DFT results

Within r2SCAN, hexagonal Y3Mg3Ir2Cu in No. 189 is found to have a shear modulus of 33.8 GPa, a Young's modulus of 89.7 GPa, a Poisson ratio of 0.33, a density of 7.05 g/cm³, a hydrostatic bulk modulus of 86.6 GPa and a universal anisotropy index of 0.19.
Within r2SCAN, double perovskite Ba2ScNbO6 in Fm-3m is found to have a shear modulus of 101 GPa, a Young's modulus of 250 GPa, a Poisson ratio of 0.24, a density of 6.04 g/cm³, a hydrostatic bulk modulus of 160 GPa and a universal anisotropy index of 0.00.
Within r2SCAN, orthorhombic La2UN4 in No. 55 is found to have a shear modulus of 63.5 GPa, a Young's modulus of 167 GPa, a Poisson ratio of 0.32, a density of 8.37 g/cm³, a hydrostatic bulk modulus of 153 GPa and a universal anisotropy index of 0.65.
Within r2SCAN, monoclinic ScHf3Zr2N6 in No. 12 is found to have a shear modulus of 168 GPa, a Young's modulus of 415 GPa, a Poisson ratio of 0.23, a density of 10 g/cm³, a hydrostatic bulk modulus of 261 GPa and a universal anisotropy index of 0.22.
trigonal LaMgPd2P2 in No. 164 was studied in r2SCAN, where its shear modulus equals 29.6 GPa, its Young's modulus equals 80.6 GPa, its Poisson ratio equals 0.36, its density equals 6.57 g/cm³, its hydrostatic bulk modulus equals 81.7 GPa and its universal anisotropy index equals 4.8.
monoclinic Rh2GaAl8 in No. 12 was studied in r2SCAN, where its shear modulus equals 63.5 GPa, its Young's modulus equals 163 GPa, its Poisson ratio equals 0.28, its density equals 4.81 g/cm³, its hydrostatic bulk modulus equals 122 GPa and its universal anisotropy index equals 0.28.
Within r2SCAN, orthorhombic La4GaC in No. 36 is found to have a shear modulus of 14.2 GPa, a Young's modulus of 37.9 GPa, a Poisson ratio of 0.34, a density of 6.18 g/cm³, a hydrostatic bulk modulus of 37.8 GPa and a universal anisotropy index of 4.5.
trigonal Ca3Au2Sb in No. 164 was studied in r2SCAN, where its shear modulus equals 21.5 GPa, its Young's modulus equals 55.6 GPa, its Poisson ratio equals 0.29, its density equals 6.87 g/cm³, its hydrostatic bulk modulus equals 43.1 GPa and its universal anisotropy index equals 0.43.
Cr-jarosite KCr3(SO4)2(OH)6 was studied in r2SCAN+U, where its shear modulus equals 43.5 GPa, its Young's modulus equals 104 GPa, its Poisson ratio equals 0.20, its density equals 3.12 g/cm³, its hydrostatic bulk modulus equals 51.0 GPa and its universal anisotropy index equals 0.81.
Within r2SCAN, rhombohedral Ti2AlN in No. 160 is found to have a shear modulus of 128 GPa, a Young's modulus of 306 GPa, a Poisson ratio of 0.19, a density of 4.34 g/cm³, a hydrostatic bulk modulus of 166 GPa and a universal anisotropy index of 0.03. In the lab, Ti2AlN (H phase, P63/mmc) shows a density of 4.3 g/cm³ (from X-ray lattice parameters). In the lab, Ti2AlN (MAX phase, P63/mmc) shows a bulk modulus of 169 GPa. In the lab, Ti2AlN (MAX phase, hexagonal, P63/mmc) shows a Young's modulus of 286 GPa and a Poisson's ratio of 0.18. In the lab, Ti2AlN (P63/mmc) shows a shear modulus of 120 GPa (speed of sound).
Within r2SCAN, orthorhombic Na2ZnS2 in No. 72 is found to have a shear modulus of 15.8 GPa, a Young's modulus of 41.4 GPa, a Poisson ratio of 0.31, a density of 2.80 g/cm³, a hydrostatic bulk modulus of 35.2 GPa and a universal anisotropy index of 0.23.
Within r2SCAN, cubic MgPdCuSi in No. 216 is found to have a shear modulus of 30.2 GPa, a Young's modulus of 83.9 GPa, a Poisson ratio of 0.39, a density of 6.68 g/cm³, a hydrostatic bulk modulus of 129 GPa and a universal anisotropy index of 2.1.